DFT results

crystal, symmetry, case, functional, result, expt.
YCd4AsO4, "P4/mmm, No. 123", -, SevenNet-l3i5 (machine-learned potential), bulk modulus K 81 GPa, -
Bi3InSeTe5, "Cm, No. 8", -, PET-OMAD-S (machine-learned potential), isotropic shear modulus μ (Hill approximation) 14.90 GPa; Young's modulus E in the Hill approximation 38.66 GPa; ν_VRH 0.298; polycrystalline longitudinal sound velocity 2.599 km/s; transverse sound velocity vt of the polycrystalline aggregate 1.395 km/s; Debye temperature derived from elastic moduli 146.6 K, -
HfZr2TiSi4, "Pm, No. 6", -, DFT-PBE, d_min(Ti–first shell) 2.638 angstrom; first-shell Ti bond distance (max.) 2.834 angstrom, -
Zr3Sn, Fm-3m, +1.5% uniaxial strain along [111], DFT-r2SCAN, atomic volume 22.3 Å3/atom, unstrained Zr3Sn (Pm-3n): volume = 22.31 Å³/atom (diffraction)
TiMoN, "P3m1, No. 156", in the unit cell of TiMoC, DFT (LDA), D(E) averaged from about 0.2 eV below to about 0.2 eV above EF 0.437 states/eV per atom; mean magnitude of the group velocity on the Fermi surface 4.823 10⁵ m/s, -
GaAlN2, "Pmn21, No. 31", +3% biaxial strain parallel to (100), DFT-PBEsol, first-shell N bond distance (max.) 1.994 angstrom; lattice strain Δd/d0 of the (100) planes -1.600 %, -
WZ AlAs, -, -, DFT-r2SCAN, atomic volume 22.9 Å3/atom, AlAs (F-43m): volume = 22.67 Å³/atom (diffraction)
M'-type YTaO4, -, -, PBE0@PBE, calculated bandgap energy 6.65 eV, "optical gap = 5.1 eV (at an unstated temperature, from absorption and luminescence, on a powder)"